We ran HLE16 on Mn3ZnS2Te2 (Pm) and found that its largest single-site spin moment (m_max) is 4.574 Bohr magnetons. We ran r2SCAN on Tl3TeBr (C2/m) (+3% biaxial strain in the (100) plane) and found that its minimum optical phonon frequency ω_min at the Γ point (imaginary modes negative) is 16.04 cm^-1. When CsCdCl3 (P63/mmc) is calculated with r2SCAN, the formation energy is -1.80 eV atom⁻¹. Measurements on CsCdCl3 (6-layer polytype, P63/mmc) find a formation enthalpy of -873 kJ/mol (powder, 298.1 K, solution calorimetry). When MnPd2In (Fm-3m) is calculated with HSE06, the volume per atom is 16.5 Å³ per atom. We ran PBEsol on ordered Mg0.75Zn0.25O (Cmmm) (+2% biaxial strain in the (001) plane, other dimensions held) and found that its energy relative to the unstrained structure is 8.783 meV/atom and its ⟨σ∥⟩ (tension positive) is 7.527 GPa. When NaCl (Cmcm) is calculated with LDA, the volume per atom is 20.9 Å³ per atom. In experiments on NaCl (Fm-3m), the volume is 22.43 Å³/atom (diffraction). When CaTaP2 (R-3m) is calculated with PBEsol, the elastic constant C13 is 76.14 GPa, the elastic constant C33 is 169.6 GPa, the elastic constant C44 is 89.85 GPa, the direction-averaged Drude plasma frequency is 4.311 eV, the basal-plane Drude plasma energy ħω_p is 4.851 eV and the ħω_p,c is 2.946 eV. We ran LDA on Rb2KTlI4 (P2/m) and found that its minimum optical phonon frequency ω_min at the Γ point (imaginary modes negative) is 20.90 cm^-1. We ran PET-MAD-S 1.6 (machine-learned potential) on InAl2NP2 (Imm2) and found that its minimum optical phonon frequency ω_min at the Γ point (imaginary modes negative) is 120.5 cm^-1. We ran rSCAN on NbIrSi (F-43m) and found that its volume per atom is 17.2 Å³ per atom. Experimentally, NbIrSi (Pnma) has a volume of 14.76 Å³/atom (diffraction). When MgSnP2 (I-42d) is calculated with r2SCAN, the minimum optical phonon frequency ω_min at the Γ point (imaginary modes negative) is 90.44 cm^-1, the direction-averaged optical dielectric constant is 8.117 and the direction-averaged n(0) is 2.849. We ran TASK on ScInN2 (P-4m2) (-0.75% uniaxial strain along [001]) and found that its theoretical electronic band gap is 2.18 eV. We ran PBEsol on Ra2YSbO6 (Fm-3m) and found that its polycrystalline shear modulus in the Voigt-Reuss-Hill approximation is 82.69 GPa, its Young's modulus (Voigt–Reuss–Hill average) is 206.9 GPa, its Poisson's ratio from the Hill-averaged bulk and shear moduli is 0.251, its polycrystalline longitudinal sound velocity is 5.484 km/s and its transverse elastic wave velocity in the polycrystal is 3.163 km/s. We ran HSE06 on Cu2Ga (P-3m1) (remark: without LO-TO splitting) and found that its highest phonon wavenumber at q = 0 (without LO–TO splitting) is 205 cm^-1. When HfVSe2Te2 (P-3m1) is calculated with rVV10, the bulk modulus is 38 GPa. We ran MS0 on HfSnS3Se (Pm) (remark: doubtful) and found that its orientationally averaged effective hole mass (harmonic average) is 0.621 m_e. We ran r2SCAN on SrNa2SiS3Se (Cm) and found that its formation energy is -1.48 eV atom⁻¹. We ran LDA on MnGaAl2 (I4/mmm) and found that its minimum optical phonon frequency ω_min at the Γ point (imaginary modes negative) is 174.4 cm^-1. When Ba2MgTeO6 (Fm-3m) is calculated with LDA, the polycrystalline shear modulus in the Voigt-Reuss-Hill approximation is 86.61 GPa, the Young's modulus (Voigt–Reuss–Hill average) is 214.6 GPa, the elastic constant C11 is 222.8 GPa, the elastic constant C12 is 93.80 GPa and the elastic constant C44 is 105.5 GPa. When Cu2GeS2Te (Imm2) is calculated with PBEsol+D3(BJ), the minimum optical phonon frequency ω_min at the Γ point (imaginary modes negative) is 49.27 cm^-1. When ordered HgSe0.8Te0.2 (R3m) (on the lattice of Cd5Se4Te) is calculated with HISS, the theoretical electronic band gap is 0.00 eV. When HgZn3S3Te (P3m1) is calculated with r2SCAN, the formation energy is -0.64 eV atom⁻¹. When NbMoRhAl5 (Pmm2) is calculated with r2SCAN, the electrical resistivity at 300 K is 98.0 μΩ-cm. We ran evGW@r2SCAN on La2PbSnO6 (R-3) and found that its theoretical electronic band gap is 4.13 eV. We ran LAK on LaRh2NiB (P4/mmm) and found that its DOS near EF (about ±0.4 eV) is 0.207 states/eV per atom. When Au4AgSn3 (Pmm2) (+2% uniaxial strain along [001]) is calculated with PET-OMat-S (machine-learned potential), the minimum optical phonon frequency ω_min at the Γ point (imaginary modes negative) is 23.16 cm^-1. We ran PBEsol on YTaB4 (P6/mmm) (on the lattice of YVB4) and found that its ab-plane electron-phonon resistivity at room temperature is 4.958 μΩ-cm, its c-axis ρe-ph at room temperature is 9.996 μΩ-cm, its e-ph coupling constant is 0.166 and its electron mean free path at room temperature is 33.59 nm. We ran LDA on GeTe2 (I4/mmm) (remark: doubtful: it includes the strain energy of another functional's geometry) and found that its formation energy is 0.08 eV atom⁻¹. When NaLuP2O6 (R3) is calculated with PBEsol, the conduction-band effective mass is 0.98 m_e. When hexagonal Ti3Sn is calculated with LDA, the DOS near EF (about ±0.2 eV) is 1.116 states/eV per atom. When NiPtAl2 (P4/mmm) (+1.6% uniaxial strain along [001], other dimensions held) is calculated with PBEsol (remark: without LO-TO splitting), the highest phonon wavenumber at q = 0 (without LO–TO splitting) is 334 cm^-1. We ran PET-MAD-S 1.6 (machine-learned potential) on Sr5OSe4 (I4/mmm) (at 1 GPa) and found that its minimum optical phonon frequency ω_min at the Γ point (imaginary modes negative) is -121.6 cm^-1.